DFT results

Crystal, Space group, Case, experiment, Functional, Remark, Result
trigonal TiMoSiC3, "P3m1, trigonal", -, -, HSE06, -, formation energy from the elements 0.1 eV atom⁻¹
InAlBSb3, Cm, -, -, r2SCAN, -, VRH shear modulus G 36.21 GPa; E_Hill 90.49 GPa; ν_VRH 0.250; Vickers hardness (empirical model) 5.467 GPa; polycrystalline longitudinal sound velocity 4.519 km/s; polycrystalline transverse sound velocity 2.610 km/s
rhombohedral manganese fluorotitanate, "R-3, rhombohedral", -, -, AM05, -, magnetic moment 0.6 μ_B/atom
lithium niobate-type TiFeO3, -, -, -, SevenNet-0 (machine-learned potential), -, minimum optical phonon frequency ω_min at the Γ point (imaginary modes negative) 131.6 cm⁻¹
rhombohedral ordered Sr0.5Ca0.5S, "R-3m, rhombohedral", "+3% biaxial strain in the (10-10) plane, other dimensions held", -, HSE06, -, theoretical E_gap 3.5 eV
tetragonal CuPt4, "I4/m, tetragonal", -1.6% biaxial strain in the (001) plane, -, r2SCAN, -, minimum optical phonon frequency ω_min at the Γ point (imaginary modes negative) 103.4 cm⁻¹
monoclinic CuAl7, "C2/m, monoclinic", -, -, HISS+SOC, -, D(E) averaged from about 0.2 eV below to about 0.2 eV above EF 0.296 states/eV per atom
CuAu-ordered CuInS2, P-4m2, -, -, PBEsol, -, VRH shear modulus G 26.50 GPa; E_Hill 71.29 GPa; ΔE (vs. I-42d phase) 1.72 meV/atom; ν_VRH 0.345; polycrystalline longitudinal sound velocity 4.805 km/s; polycrystalline transverse sound velocity 2.338 km/s
trigonal NaScSSe, "P3m1, trigonal", -, -, HSE06, -, formation energy from the elements -1.8 eV atom⁻¹
cuprite (red copper oxide), -, +4.5% shear strain between [110] and [001], -, rigid-ion Morse (force field), -, strain-induced change in total energy 1.640 meV/atom; τ_shear 0.916 GPa
trigonal RbAu3S2, "P-3m1, trigonal", -, -, SevenNet-0 (machine-learned potential), -, B0 9 GPa
tetragonal perovskite strontium hafnium oxide, -, -1.5% biaxial strain in the (110) plane, "SrHfO3 (Pnma): band gap = 6.1 eV (film, spectroscopic ellipsometry)", HSE06, -, theoretical lowest direct bandgap 5.749 eV
hexagonal vanadium(IV) oxide, "P6_3/mmc, hexagonal", -, -, PBEsol, -, D(E) averaged from about 0.2 eV below to about 0.2 eV above EF 0.567 states/eV per atom; spin polarization P close to the Fermi level -62.84 %; maximum spin magnetic moment on a single atom 0.511 Bohr magnetons
YNi2Al, P4/mmm, on the lattice of ScNi2Al, -, r2SCAN, -, basal-plane ρλ 8.984 10⁻¹⁶ Ω m²; out-of-plane (c-axis) ρλ product 7.325 10⁻¹⁶ Ω m²
orthorhombic MoAlSi, "Fdd2, orthorhombic", -, -, r2SCAN+SOC, -, volume per atom 14 Å3/atom
ThSe2Cl2, C2/m, +3% biaxial strain in the (001) plane, -, HSE06+D3(BJ), -, theoretical lowest direct bandgap 1.832 eV; strain-induced change in total energy 10.58 meV/atom; mean in-plane stress (negative in compression) 1.948 GPa
rhombohedral Ru2NiCu, "R-3m, rhombohedral", -, -, HSE06, -, formation energy from the elements 0.3 eV atom⁻¹
tetragonal Hg2BC2, "I4/mmm, tetragonal", -, -, optB88-vdW, -, D(E) averaged from about 0.2 eV below to about 0.2 eV above EF 0.222 states/eV per atom
rhombohedral RbLiTlSb, "R3m, rhombohedral", -, -, PBEsol, -, average electron effective mass 0.27 mₑ
ZnSiO3, R3c, -, ZnSiO3 (C2/c): volume = 11.05 Å³/atom (diffraction), MS-PBEl, doubtful: the cell isn't fully relaxed, volume per atom 9 Å3/atom
4H-SiC, P63mc, +1.5% biaxial strain in the (10-10) plane, "unstrained SiC (4H, P63mc): a = 3.073, c = 10.05 Å, density = 3.22 g/cm³ (298 K, from lattice parameters)", r2SCAN, -, c lattice constant 10.22 Å; D_calc 3.143 g/cm3; average nearest-neighbor distance 1.889 Å; minimum first-shell distance around Si 1.888 Å; distance from silicon to the furthest atom in its first coordination sphere 1.919 Å; out-of-plane strain normal to (10-10) -0.427 %
monoclinic Y2Cu3Al, "Cm, monoclinic", -, -, MACE-MPA-0 (machine-learned potential), -, VRH shear modulus G 26.31 GPa; E_Hill 70.48 GPa; ν_VRH 0.339; polycrystalline longitudinal sound velocity 4.320 km/s; polycrystalline transverse sound velocity 2.131 km/s; ΘD (elastic) 267.5 K
tetragonal NbNi, "P4/mmm, tetragonal", -, NbNi (phase not stated): formation enthalpy = -45.2 kJ/mol, r2SCAN, -, formation energy from the elements -0.1 eV atom⁻¹
tetragonal AgTlGeSe4, "I-4, tetragonal", -, -, rev-vdW-DF2, -, theoretical E_gap 0.3 eV
cubic ordered Mg0.75Cd0.25Te, "P-43m, cubic", -, "Mg0.75Cd0.25Te (alloy, F-43m): band gap = 2.8 eV (film)", LDA, -, theoretical lowest direct bandgap 1.589 eV
chalcopyrite CuBSe2, -, +0.5% biaxial strain in the (001) plane, -, r2SCAN, -, "minimum optical phonon frequency ω_min at the Γ point (imaginary modes negative) 77.00 cm⁻¹; relative permittivity εr (electronic contribution, averaged over directions) 8.820; polarization-averaged long-wavelength refractive index 2.970"
tetragonal In2BiSb, "P4mm, tetragonal", -, -, PBEsol, -, D(E) averaged from about 0.4 eV below to about 0.4 eV above EF 0.355 states/eV per atom; max. Γ phonon freq. (computed cell) 134.6 cm⁻¹; ΔH_mix relative to InBi (P4/nmm) and InSb (P4/nmm) 2.155 meV/atom
tetragonal Ga4NAs2Bi, "I-42m, tetragonal", -, -, r2SCAN, -, formation energy from the elements -0.2 eV atom⁻¹
tetragonal MoGeSi, "P4/mmm, tetragonal", -, -, PET-OMat-S (machine-learned potential), without LO-TO splitting, highest optical phonon frequency at Γ 395 cm⁻¹
orthorhombic ZnY3N, "Pmmm, orthorhombic", on the lattice of MgY3N, -, PBEsol, -, D(E) averaged from about 0.2 eV below to about 0.2 eV above EF 0.776 states/eV per atom; ħω_p (directional average) 3.164 eV; orientation-averaged ρλ product 18.77 10⁻¹⁶ Ω m²
In2PSb, R3m, -, -, LDA, -, volume per atom 29 Å3/atom
orthorhombic SrAgGa3, "Fmm2, orthorhombic", -, -, r2SCAN, -, D(E) averaged from about 0.4 eV below to about 0.4 eV above EF 0.339 states/eV per atom; max. Γ phonon freq. (computed cell) 200.3 cm⁻¹